Q: What does RPBE give for the (112) surface of PdAu3 in I4/mmm?
A: The specific surface energy is 0.68 J/m^2.

Task: estimate the r2SCAN+U result for NiTiTeO6 in P42nm (species: O2).
Answer: O2 release energy 2.82 eV per molecule and mass of O2 liberated in step 1 per unit mass of starting material 4.2 %

Q: What does r2SCAN+U give for Sr2CoTeO6 in P21/c?
A: The density ρ is 6.02 g/cc and the energy relative to competing phases is -42 meV atom⁻¹.

Q: What does r²SCAN give for intermetallic Mn3FeAl4 in P4/mmm?
A: The Fermi velocity (RMS average) is 3.87 10⁵ m/s, the plasma frequency ωp along a is 3.11 eV, the ħω_p,b is 3.11 eV and the plasma energy along the c direction is 4.39 eV.

Q: What does r2SCAN+rVV10 give for a (0001)-oriented MAX-phase Ti2GeC surface?
A: The specific surface energy is 2.88 J/m^2.

Q: What does r²SCAN give for NbPt in Pmma?
A: The bulk modulus B0 is 241 GPa.

Task: estimate the r²SCAN result for the (310) surface of A15 Nb3Pt in Pm-3n.
Answer: vacuum work function 4.05 eV

Q: What does r2SCAN, from the Fermi surface give for intermetallic Lu2RuIr3 in P63/mmc?
A: The mean plasma frequency is 3.60 eV.

Task: estimate the r²SCAN result for lithium yttrium sulfide (Li5YS4) in Immm.
Answer: bulk modulus B0 43 GPa

Task: estimate the r2SCAN+rVV10 result for Sr3(BO3)As in P63/mmc.
Answer: mean atomic volume 19.4 Å³/atom

As measured, Na2MgSiO4 (Pc) has a volume of 12.65 Å³/atom (diffraction).
Q: What does HSE06 give for Na2MgSiO4 in Pc?
A: The mean atomic volume is 12.7 Å³/atom.

Task: estimate the r2SCAN+rVV10 result for the (51-2) surface of AgCdGaTe3 in Cm.
Answer: specific surface energy 0.38 J/m^2